N12-SX gives AgPt₄Sr (F-43m) a calculated band gap of 0.0 eV.
HSE06 gives FeTiO₃ (Amm2) (remark: doubtful) a calculated band gap of 1.4 eV.
HSE06 predicts that CsNa2LaI6 (R3) has a calculated band gap of 4.5 eV.
r²SCANh+SOC predicts that Zr₂La₂O₅Se₂ (I4/mmm) (at 6 GPa) has a calculated band gap of 2.5 eV.
TM gives CsKPtH2 (R3m) (on the lattice of CsRbPtH2) a calculated band gap of 2.2 eV.
HSEsol gives ZnPdPtZr (Imm2) (on the lattice of ZrPtNiZn) a calculated band gap of 0.0 eV.
r2SCAN predicts that AlBN2 (Pmn21) (+1% biaxial strain in the (100) plane) has a calculated band gap of 4.7 eV.
HSE06 gives PrIrSi (P4/nmm) a calculated band gap of 0.0 eV.
DD-r²SCANH gives CuAg₃Cl₄ (I-42m) a calculated band gap of 3.1 eV.
PBEsol gives CdSiP₂ (I-42d) a calculated band gap of 1.2 eV. Experimentally, it has a band gap of 2.15 eV (chalcopyrite).
GW (G0W0@HSE06) gives Hg₄BeSe₅ (I-4) a calculated band gap of 0.7 eV.
evGW0@PBEsol predicts that GeSiC₂ (P-4m2) has a calculated band gap of 2.3 eV.